When Rb2Ba2BiSb (P-4m2) is calculated with r2SCAN+D3(BJ)-ATM, the electron band mass is 0.23 m_0.

When GaAlSe2 (P-6m2) is calculated with rVV10, the lowest zone-centre optic mode frequency (negative when imaginary) is 24.72 cm^-1.

We ran LDA+U+SOC on YPt5Al2 (I4/mmm) and found that its N(E) within ~0.2 eV of E_F is 0.224 states/eV per atom.

When MgCd6Se6Te (R3m) is calculated with PBEsol, the elastic constant C13 is 34.92 GPa, the elastic constant C33 is 78.70 GPa, the elastic constant C44 is 12.60 GPa, the ν_H is 0.363, the longitudinal wave velocity of the polycrystalline aggregate is 3.590 km s⁻¹ and the v_t (polycrystal) is 1.664 km s⁻¹.

When Cd2Br5Cl (C2) is calculated with PBEsol, the harmonic mean of the directional hole effective masses is 2.214 m_0, the Hill shear modulus is 1.84 GPa, the aggregate Young's modulus Y (VRH) is 4.67 GPa, the highest Gamma-point phonon wavenumber of the calculated cell is 247.7 cm^-1, the E_mix (ref. CdBr3 and CdCl3, both C2) is -14.87 meV per atom and the ν_H is 0.267.

We ran SevenNet-l3i5 (machine-learned potential) on K2CdGeO4 (I-4) and found that its Hill shear modulus is 14.32 GPa, its aggregate Young's modulus Y (VRH) is 38.84 GPa, its elastic constant C11 is 100.0 GPa, its elastic constant C12 is 31.54 GPa, its elastic constant C13 is 44.03 GPa and its elastic constant C33 is 38.51 GPa.

We ran GW (G₀W₀@PBEsol) on TlCdAsCl6 (P312) (with the lattice vectors of TlCdSbCl6) and found that its theoretical bandgap energy is 4.63 eV.

When NbAu4 (I4/m) is calculated with PET-OMat-S (machine-learned potential) (remark: without LO-TO splitting), the highest optical phonon frequency at Γ is 151 cm^-1.

We ran GAM on GeSi7 (Pmm2) (+1% [001] uniaxial strain) and found that its atomic volume is 20.4 Å^3/atom.

We ran r2SCAN+SOC on Al4NP2Sb (P-4m2) ((110) plane strained biaxially by +1.6%, remaining dimensions unchanged) and found that its strain energy is 6.179 meV per atom and its mean in-plane stress σ_∥ (positive = tensile) is 3.131 GPa.

We ran PBEsol on IrCu (R-3m) and found that its elastic constant C13 is 170.2 GPa, its elastic constant C33 is 409.3 GPa, its elastic constant C44 is 87.46 GPa, its ν_H is 0.323, its longitudinal wave velocity of the polycrystalline aggregate is 5.055 km s⁻¹ and its v_t (polycrystal) is 2.587 km s⁻¹.

We ran HSE06 on zinc-blende manganese(II) oxide and found that its highest Gamma-point phonon wavenumber of the calculated cell is 500.4 cm^-1 and its maximum atom-resolved spin moment is 4.314 μ_B. In the lab, MnO (Fm-3m) shows an ordered moment of 4.79 μB (for Mn).

When Zr4Al5B3 (P-6m2) is calculated with r2SCAN+D3(BJ)-ATM (remark: doubtful: the cell and its end members may not have kept one structure), the E_mix (ref. ZrB2 and ZrAl2, both P6/mmm) is 274.8 meV per atom.

When gamma′-trinickel aluminide (Pm-3m) is calculated with SOGGA, the net magnetic moment μ is 0.18 μB/atom. Experiment gives it a saturation moment per atom of 0.0575 μB (L12).

When Sc2Ti4C3 (C2/m) is calculated with PBEsol, the atomic volume is 14.1 Å^3/atom.

When K2Pb2Se3 (C2/m) is calculated with r2SCAN, the crystallographic density D_x is 4.619 g/cc, the mean nearest-neighbor separation is 2.952 angstrom, the lattice parameter a is 14.72 angstrom, the b-axis length is 4.515 angstrom, the unit-cell parameter c is 8.128 angstrom and the conventional unit-cell parameter β is 103.9 degrees.

When Lu2OSeF2 (R-3m) (biaxial ε_∥ = +1%, (11-20) plane) is calculated with AM05, the theoretical bandgap energy is 2.50 eV.

We ran BLYP on Zn4Cd2Te5Se (Cm) (remark: doubtful: it includes the strain energy of another functional's geometry) and found that its E_mix (ref. Cd6Te5Se and Zn6Te5Se, both Cm) is 11.47 meV per atom.

We ran r2SCAN on CsAgAsCl6 (C2) (remark: doubtful: two programs disagree under PBEsol) and found that its unit-cell parameter c is 7.535 angstrom.

When VCo3Al2 (P4/mmm) is calculated with PBEsol, the lowest zone-centre optic mode frequency (negative when imaginary) is 153.9 cm^-1.

We ran r2SCAN on WRu2 (P-1) and found that its lowest zone-centre optic mode frequency (negative when imaginary) is 41.06 cm^-1.

When BaSWO6 (P3) is calculated with PBEsol, the atomic volume is 15.4 Å^3/atom.

We ran PBEsol on TiIrRuSn (I-4m2) and found that its incompressibility is 231 GPa.

We ran r2SCAN+D4 on Ca3GaAsO3 (P63/mmc) (remark: without LO-TO splitting) and found that its highest optical phonon frequency at Γ is 862 cm^-1.

When Hf2Cu2Si2AsP (P4mm) is calculated with PBEsol, the formation energy is -0.67 eV/atom.

When Pb3SSe2 (I4/mmm) is calculated with HSE06, the lattice parameter a is 4.319 angstrom, the unit-cell parameter c is 18.32 angstrom, the crystallographic density D_x is 7.889 g/cc, the mean nearest-neighbor separation is 3.019 angstrom and the average distance from Se to its 6 nearest neighbors is 3.066 angstrom.

We ran SevenNet-0 (machine-learned potential) on Sr3Ga2O6 (I4/mmm) and found that its Hill shear modulus is 51.50 GPa, its aggregate Young's modulus Y (VRH) is 134.1 GPa, its elastic constant C11 is 162.4 GPa, its elastic constant C12 is 121.6 GPa, its elastic constant C13 is 60.94 GPa and its elastic constant C33 is 204.0 GPa.

We ran SG4 on ScZrRu2 (Fm-3m) and found that its formation energy is -0.60 eV/atom.

When W5Mo (P4/mmm) is calculated with PBEsol, the lowest zone-centre optic mode frequency (negative when imaginary) is 94.30 cm^-1.

When BaSrCaWO6 (Cm) is calculated with r2SCAN (remark: doubtful: the cell and its end members may not have kept one structure), the E_mix (ref. Ba2CaWO6 and Sr2CaWO6, both C2/m) is 8.780 meV per atom.

When rhombohedral aluminum carbide (biaxial ε_∥ = -1.5%, (11-20) plane) is calculated with DD-r2SCANH, the theoretical bandgap energy is 2.18 eV. When unstrained Al4C3 (R-3m) is measured, the band gap is 2.3 eV (single crystal, optical absorption).

When Li2SnSSe2 (Imm2) is calculated with MS0, the harmonic mean of the directional hole effective masses is 0.991 m_0.